We ran PBEsol+DMFT on Cr₃GaC₂ in P6₃/mmc (+1% strain along the [112̄0] axis, no transverse cell relaxation) and found that its largest lasting magnetic moment of any d shell in the paramagnetic regime is 0.560 μ_B, its maximum instantaneous local moment of a d shell is 1.989 μ_B and its mass enhancement factor is 1.487. When NbW3Mo in Fmm2 (at 4 GPa) is calculated with DFT (r2SCAN), the lattice parameter along the a axis is 3.170 Å, the b lattice parameter is 4.487 Å, the unit-cell parameter c is 22.52 Å, the density is 15.35 g/cm^3, the average nearest-neighbor distance is 2.724 Å and the smallest first-neighbour distance of molybdenum is 2.714 Å. We ran SCAN on CrVO4-type PVO4 in Cmcm (spins up-up-down-down) and found that its largest local magnetic moment (spin contribution) is 1.846 μ_B and its energy relative to the ferromagnetically initialized solution is -13.64 meV per V atom. Measurements on PVO4 (Cmcm) find an ordered moment of 0.8 μB (for V, at 2 K, by neutron diffraction, on a powder). We ran hybrid DFT (HSE06) on Bi₂Si₂O₇ in C2/m ((001) biaxial strain, ε_∥ = +1%, ε_⊥ = 0) and found that its electron effective mass is 0.75 m_0. We ran EAM (force field) on Ta₇Fe₆ in R3̄m and found that its mean atomic volume is 14.4 Å^3/atom. When ScPt₅P in P4/mmm is calculated with MACE-MPA-0 (machine-learned potential) (remark: without LO-TO splitting), the maximum zone-center phonon frequency (no LO-TO splitting) is 338 1/cm. We ran DFT-LDA on TlMnF₃ in Pm3̄m (remark: doubtful: the result may have an error that comes from the set-up or the analysis) and found that its largest local magnetic moment (spin contribution) is 4.088 μ_B. In the lab, it shows an ordered moment of 4.9 μB (for Mn, neutron powder diffraction). We ran MACE-MPA-0 (machine-learned potential) on LaMn2Si2N in Cmmm and found that its mean atomic volume is 14.3 Å^3/atom. When Ag₇In in Fm3̄m is calculated with hybrid DFT (HSE06), the N(E) within ~0.2 eV of E_F is 0.162 states/eV per atom. We ran r²SCANh on ilmenite NiTiO₃ in R3̄ and found that its computed electronic band gap is 3.48 eV. We ran rev-vdW-DF2 on Ca₂Al₂Te₅ in P3̄m1 (+1.6% biaxial strain parallel to (0001)) and found that its elastic strain energy is 3.374 meV/atom and its average in-plane normal stress (+ tensile, − compressive) is 1.021 GPa. When AuBe5-type UNi₅ is calculated with LDA+SOC (remark: without LO-TO splitting), the maximum zone-center phonon frequency (no LO-TO splitting) is 427 1/cm. We ran DFT (r2SCAN) on Hf11Mo in Immm and found that its N(E) within ~0.4 eV of E_F is 1.067 states/eV per atom. When C₄H₆Cl₁₀Si₄ in P1̄ is calculated with rVV10, the directionally averaged hole effective mass (harmonic mean) is 1.803 m_0. When Tl2Ni3Se4 in Fmmm (+3.6% shear strain between [010] and [100]) is calculated with DFT (r2SCAN), the computed electronic band gap is 0.26 eV. We ran PET-MAD-S 1.6 (machine-learned potential) on LiScRhPt in F4̄3m and found that its mean atomic volume is 14.8 Å^3/atom. When Ga₂Se₃S₂ in Cm is calculated with RS-DDH, the computed min. direct gap is 2.763 eV. When ordered Hf₁.₅Zr₀.₅OTe in P3m1 is calculated with MACE-MPA-0 (machine-learned potential), the formation energy per atom is -1.41 eV/atom. We ran DFT (PBEsol) on Pd₈Ag in I4/mmm and found that its lowest optical phonon frequency at Γ (imaginary shown as negative) is -47.42 1/cm. When Sc₄P₂Se₃ in C2/m is calculated with revTPSS, the computed electronic band gap is 0.52 eV. We ran vdW-DF-C09 on ordered BaSrSi₀.₅Ge₀.₅ in P4̄m2 and found that its mean atomic volume is 38.5 Å^3/atom. We ran DSH on wurtzite BeO (sheared by +1.8% between the [112̄0] and [11̄00] axes) and found that its computed min. direct gap is 11.48 eV. Measurements on unstrained BeO (P63mc) find a band gap of 10.5 eV. When Nb₅MoCo₄ in P4/mmm is calculated with MACE-MPA-0 (machine-learned potential), the mean atomic volume is 14.9 Å^3/atom. When Nb₂Si₃C₅ in I4̄m2 ((001) biaxial strain, ε_∥ = -3.6%, ε_⊥ = 0) is calculated with DFT (r2SCAN), the N(E) within ~0.2 eV of E_F is 0.237 states/eV per atom, the elastic strain energy is 49.91 meV/atom and the average in-plane normal stress (+ tensile, − compressive) is -19.88 GPa.